{"compound": "RuO4", "space_group": "C2/c", "system": "+1.5% biaxial strain in the (100) plane, other dimensions held", "method": "r2SCAN+D3(BJ)", "calculated smallest direct gap [eV]": 2.690}
{"compound": "LiCaBr3", "space_group": "Pm-3m", "method": "HSE06@PBE", "calculated smallest direct gap [eV]": 4.354}
{"compound": "Ga3As2N", "system": "two-dimensional structure, on the lattice of Ga3P2N", "method": "HSE03", "calculated smallest direct gap [eV]": 1.718}
{"compound": "NaTlZn2F6", "space_group": "Pmm2", "method": "HSE06@PBE", "calculated smallest direct gap [eV]": 5.665}
{"compound": "ZnSnBr6", "system": "two-dimensional structure, on the lattice of ZnGeBr6", "method": "HSE06@PBE", "calculated smallest direct gap [eV]": 3.187}
{"compound": "C", "space_group": "Fd-3m", "system": "+1% biaxial strain in the (110) plane", "method": "PBEsol+D3(BJ)", "calculated smallest direct gap [eV]": 5.308, "experimental value": "unstrained C (diamond, Fd-3m): smallest direct gap = 7.02 eV (single crystal, 295 K, reflectance)"}
{"compound": "BaTiO2S", "space_group": "Pmm2", "system": "-2.4% biaxial strain in the (010) plane", "method": "GW (G0W0 from LDA)", "calculated smallest direct gap [eV]": 3.191}
{"compound": "K2TaNbO6", "space_group": "P4/mmm", "method": "PBE0@PBE", "calculated smallest direct gap [eV]": 4.277}
{"compound": "Ga2AlBP4", "space_group": "Pm", "method": "PBEsol", "calculated smallest direct gap [eV]": 0.711}
{"compound": "RbOH", "space_group": "Cmcm", "system": "-2% biaxial strain in the (001) plane", "method": "PW91", "calculated smallest direct gap [eV]": 3.090}
{"compound": "Na3Y3Se5S", "space_group": "Cm", "method": "PBE0@PBE", "calculated smallest direct gap [eV]": 4.087}
{"compound": "ordered RuGe0.25Si0.75", "space_group": "R3", "method": "LDA", "calculated smallest direct gap [eV]": 0.282}
{"compound": "Ta2O5", "space_group": "I4/mmm", "method": "PBE", "calculated smallest direct gap [eV]": 1.473, "experimental value": "Ta2O5 (Amm2): band gap = 4.0 eV (powder, diffuse reflectance)"}
{"compound": "Ga6Se5S", "system": "two-dimensional structure", "method": "SCAN", "calculated smallest direct gap [eV]": 2.492}
{"compound": "ordered Sc0.5In0.5N", "space_group": "R-3m", "system": "+3% biaxial strain in the (11-20) plane, other dimensions held", "method": "HSE06+SOC", "calculated smallest direct gap [eV]": 3.105}
{"compound": "ordered WS0.5Se1.5", "space_group": "P-3m1", "system": "at 1.5 GPa", "method": "PBE", "calculated smallest direct gap [eV]": 1.128}